rhombohedral Sr3CaRhO6 in R-3c
functional: r²SCAN
largest atomic moment: 0.53 μB
magnetisation: 0.07 T
lead of parallel spins over the best other order: 3 meV per magnetic atom

tetragonal TiV3 in P4/nmm
functional: revTPSS
volume: 14.0 Å³/atom

CaNbF6 in R-3m
functional: r²SCAN
formation energy: -3.64 eV/atom

rhombohedral PrUN2 in R-3m
functional: r²SCAN
bulk modulus: 159 GPa

orthorhombic SrAl2Se4 in Fddd
functional: HSE
calculated least direct gap: 3.94 eV

chalcopyrite AgInSe2 in I-42d
functional: r²SCAN+rVV10
shear modulus: 12 GPa
Young's modulus: 34 GPa

Ti6C5 in C2/m
functional: r²SCAN
volume: 11.1 Å³/atom

full-Heusler Co2MnGa
functional: PBEsol+DMFT at 600 K with a fixed double counting, paramagnetic
paramagnet's gap by DMFT: 0.0 eV
largest instantaneous local moment along one axis by DMFT: 3.50 μB
paramagnet's largest lasting local moment along one axis by DMFT: 3.29 μB
measured: band gap = 0 eV (a metal, no gap)

orthorhombic diyttrium tritelluride (Y2Te3) in Fddd
functional: r²SCAN
net magnetic moment: 0.00 μB/atom

rhombohedral TaFe in R-3m
functional: PBEsol+DMFT at 600 K with a fixed double counting, paramagnetic
paramagnet's gap by DMFT: 0.0 eV
mass enhancement by DMFT: 1.87
electronic heat capacity coefficient γ by DMFT, per formula unit: 17.6 mJ/(mol K²)
largest instantaneous local moment along one axis by DMFT: 1.98 μB
lasting local moment by DMFT: 0.85 μB

alpha-trisilicon tetranitride in P31c
functional: r²SCAN
calculated band gap: 5.34 eV
measured: optical gap = 5.6 eV (powder, diffuse reflectance edge)

Ca2GaGeN in P21/m
functional: r²SCAN
remark: the magnetic order is undecided
net magnetic moment: 0.05 μB/atom